Simulation summary

Formula; Space group; System; Functional; Remark; Result; lab value
Pb2Sn4Se5Te; P3m1; -; PET-OMAD-S (machine-learned potential); -; formation energy -0.4 eV atom⁻¹; -
Hf3Co4Al; R-3m; on the lattice of Hf3Ru4Al; DFT-LDA; -; calculated band gap 0.0 eV; -
As2SSe2; R-3m; -1.2% uniaxial strain along [11-20]; TM; doubtful; harmonic mean of the directional hole effective masses 0.376 m0; -
PbBPO5; P3121; -; mBEEF; -; median ħω of optical transitions 10.32 eV; -
trigonal ScGe2BiTe5; P3m1, no. 156; (0001) plane strained biaxially by -1%; r2SCAN+rVV10; -; "harmonic mean of the directional hole effective masses 0.212 m0; total energy per atom referenced to zero strain 1.754 meV per atom; average of the two in-plane principal stresses (tension taken as positive) -0.904 GPa"; -
Rb3ClBr2; P-3m1; -; r2SCAN-L; -; CBM effective mass 0.41 m0; -
trigonal Lu9Al3SO2; P-3m1, no. 164; -; r2SCAN meta-GGA; -; density of electronic states g(E) within roughly 0.4 eV on either side of the Fermi level 0.638 states/eV per atom; -
BaHfSe3; Amm2; -; GGA-PBEsol; -; median ħω of optical transitions 2.954 eV; -
orthorhombic dizirconium carbide; Pnma, no. 62; -; GGA-PBEsol; -; density of electronic states g(E) within roughly 0.4 eV on either side of the Fermi level 0.670 states/eV per atom; -
2H-molybdenum disulfide; -; under 2 GPa; DFT-LDA; doubtful: it includes the strain energy of another functional's geometry; enthalpy relative to the 1T phase -275.4 meV per atom; -
rhombohedral hexalithium uranate; R-3m, no. 166; uniaxial strain ∥ [1-100]: +3%, transverse dimensions constant; BEEF-vdW; -; "total energy per atom referenced to zero strain 4.569 meV per atom; applied uniaxial stress (σ > 0 for tension) 4.106 GPa"; -
Ga4TeS3; P1; -; rev-vdW-DF2; -; V/N 24 Å³ per atom; -
Zn3PbHg2S6; P1; -; r2SCAN meta-GGA; -; bulk modulus 61 GPa; -
cubic LuRuZn4; F-43m, no. 216; -; HISS+SOC; doubtful: the average over energy may be far from the value at the Fermi level itself, and can even change the other way; density of electronic states g(E) within roughly 0.2 eV on either side of the Fermi level 0.292 states/eV per atom; -
orthorhombic AgCuCoSn; Pmmm, no. 47; +1.5% shear deformation between [010] and [100]; GGA-PBEsol; without LO-TO splitting; highest optical phonon frequency at Γ 220 cm⁻¹; -
orthorhombic CaScAgTe3; Cmcm, no. 63; -; PET-OMAD-S (machine-learned potential); -; formation energy -1.0 eV atom⁻¹; -
anorpiment (arsenic trisulfide); -; under 1 GPa; r2SCAN+D3(BJ); -; "length of lattice vector a 5.716 angstrom; unit-cell edge length b 8.616 angstrom; lattice constant c 10.01 angstrom; ρ_calc 3.494 g cm⁻³; mean nearest-neighbour (NN) spacing 2.255 angstrom; shortest bond length from As to its first coordination sphere 2.249 angstrom"; "As2S3 (P-1): a = 5.758, b = 8.717, c = 10.268 Å (single crystal, single-crystal X-ray diffraction, on the paper's own axes); As2S3 (monoclinic, P21/c) at ambient pressure: density 3.46 g/cm³ (298 K)"
monoclinic In2VF6; C2/m, no. 12; AFM stacking of FM (010) layers; GGA-PBEsol; -; magnetization M 0.0 μB/atom; -
monoclinic Mg2Co2Ga3; C2/m, no. 12; -; DFT-LDA; doubtful: it includes the strain energy of another functional's geometry; formation energy -0.3 eV atom⁻¹; -
orthorhombic barium dititanate; Pnma, no. 62; +1.6% uniaxial strain parallel to [010]; SOGGA11; -; calculated minimum direct band gap 3.096 eV; -
tetragonal Ba3CaAg4Se2Te2F4; I4mm, no. 107; -; r2SCAN meta-GGA; -; calculated band gap 1.5 eV; -
cubic CuBGe4N4; P-43m, no. 215; -; SCAN; doubtful: it includes the strain energy of another functional's geometry; formation energy 1.4 eV atom⁻¹; -
monoclinic MnFe3PtNi3; Cm, no. 8; +3.6% shear deformation between [010] and [001]; r2SCAN meta-GGA; "not the ground state; doubtful"; "total energy per atom referenced to zero strain 3.727 meV per atom; tangential stress 2.694 GPa"; -
Ti6C5S; C2/m; -; GFN1-xTB (tight binding); -; V/N 11 Å³ per atom; -